Computed values

At the DFT (PBEsol) level, CuC4N6 in P42/mnm (on the lattice of MnC4N6) (remark: doubtful) shows a hole effective mass (harmonic mean over directions) of 2.553 m_e.

According to optPBE-vdW, Zn11Mn3 in Immm (-3% biaxial strain in the (001) plane) has a mean density of states in a window of roughly ±0.4 eV centred on EF of 0.522 states/eV per atom, a spin polarisation in the vicinity of the Fermi level of -25.40 % and a maximum local spin moment of 3.018 μB.

At the r2SCAN meta-GGA level, Al2Ti in Pmmn (+1.5% biaxial strain in the (001) plane) shows a V/N of 17 Å³/atom. Experimentally, unstrained Al2Ti (Cmmm) has a volume of 16.09 Å³/atom (diffraction).

According to HSE06 hybrid DFT, NbPd2 in Immm (+2% uniaxial strain along [100]) has a mean density of states in a window of roughly ±0.2 eV centred on EF of 0.475 states/eV per atom, a Fermi velocity averaged over the Fermi surface of 6.507 10⁵ m/s, an E_strained − E_unstrained of 2.112 meV per atom and a uniaxial normal stress (compression negative) of 2.432 GPa.

According to DFT (PBEsol), an atomically thin sheet of SnZrSSe3 (+2% uniaxial strain in its plane, at right angles to a shortest lattice vector) (remark: doubtful) has a WF of 5.9 eV.

At the rigid-ion Morse (force field) level, Ca3SrO4 in Pm-3m shows a B0 of 104 GPa.

According to r²SCAN+D4, Cs2NaBi in P63/mmc has a V/N of 48 Å³/atom.

According to MACE-MPA-0 (machine-learned potential), anti-CdCl2-type diyttrium carbide (+1.8% shear strain between [0001] and [11-20]) has an E_strained − E_unstrained of 0.148 meV per atom and a tangential stress of 0.118 GPa.

According to GW (G0W0 from PBE), AuAgCaSiTe3Se in P1 has a calculated min. direct gap of 1.861 eV.

At the MACE-MPA-0 (machine-learned potential) level, SbAuF6 in R-3 shows a lowest q = 0 optical phonon frequency ν_opt (minus sign if imaginary) of 28.20 cm⁻¹.

According to LAK, AlYCO in R-3m has an electron band mass of 0.41 m_e.

At the EAM (force field) level, Ni2PtCo in P4/mmm shows a VRH shear modulus G of 63.53 GPa, an E_Hill of 172.7 GPa, a single-crystal elastic constant C11 of 251.6 GPa, a single-crystal elastic constant C12 of 183.5 GPa, a single-crystal elastic constant C13 of 180.4 GPa and a single-crystal elastic constant C33 of 244.3 GPa.

At the r2SCAN meta-GGA level, Ni3CoZr2Ge3 in Amm2 shows a cell length a of 3.928 Å, a lattice constant b of 9.989 Å, a c-axis length of 6.494 Å, a crystal density of 8.281 g/cm³, an average nearest-neighbor distance of 2.469 Å and a smallest first-neighbour distance of nickel of 2.365 Å.

According to SevenNet-l3i5 (machine-learned potential), Co3FeSc4 in P4/mmm has a VRH shear modulus G of 25.32 GPa, an E_Hill of 70.82 GPa, a single-crystal elastic constant C11 of 176.3 GPa, a single-crystal elastic constant C12 of 87.24 GPa, a single-crystal elastic constant C13 of 85.30 GPa and a single-crystal elastic constant C33 of 178.6 GPa.

According to GFN1-xTB (tight binding), zirconium triselenide in P21/m (+2.25% shear strain between [010] and [100]) (remark: doubtful: it relaxed to a cell whose proportions differ from the given one's by over 8%) has a mean density of states in a window of roughly ±0.2 eV centred on EF of 0.058 states/eV per atom, an E_strained − E_unstrained of 0.932 meV per atom and a tangential stress of 0.559 GPa.

At the MACE-MPA-0 (machine-learned potential) level, In2SrBa in R3m shows a V/N of 41 Å³/atom.

According to MACE-MPA-0 (machine-learned potential), Sn4CuCoNi2 in P-3m1 has a single-crystal elastic constant C44 of 59.10 GPa, a Hill-averaged Poisson ratio of 0.327, a polycrystalline longitudinal elastic wave velocity vl of 4.298 km/s, a shear sound speed (polycrystalline) of 2.178 km/s and an elastic Debye temperature θD of 278.2 K.

At the PET-MAD-S 1.6 (machine-learned potential) level, PbIrZr in P-62m shows a formation enthalpy of -0.5 eV per atom.

According to DFT (PBEsol), A-cerium(III) oxide (-3% biaxial strain in the (11-20) plane) has a net magnetization of 0.4 μB per atom.

At the DFT-LDA level, CuPN2 in I-42d (+2.4% biaxial strain in the (001) plane) shows an optical transition energy (median) of 7.482 eV, an E_strained − E_unstrained of 9.565 meV per atom and a mean in-plane stress σ∥ (positive = tensile) of 6.871 GPa.

At the PBEsol+DMFT level, vanadium disilicide in Fm-3m shows a highest long-lived on-site d-electron moment in the paramagnetic (PM) phase of 1.060 μB, a largest equal-time local magnetic moment of any d shell of 2.136 μB and a mass enhancement factor of 1.841.

At the DFT (PBEsol) level, MoTaC2 in P-6m2 shows an elastic Debye temperature θD of 608.1 K.

According to HSE06 hybrid DFT, BiInZr4 in Cmmm has a mean density of states in a window of roughly ±0.2 eV centred on EF of 0.400 states/eV per atom.

According to optB86b-vdW, C5FeO5 in C2/c (at 8 GPa) has an electron band mass of 4.10 m_e.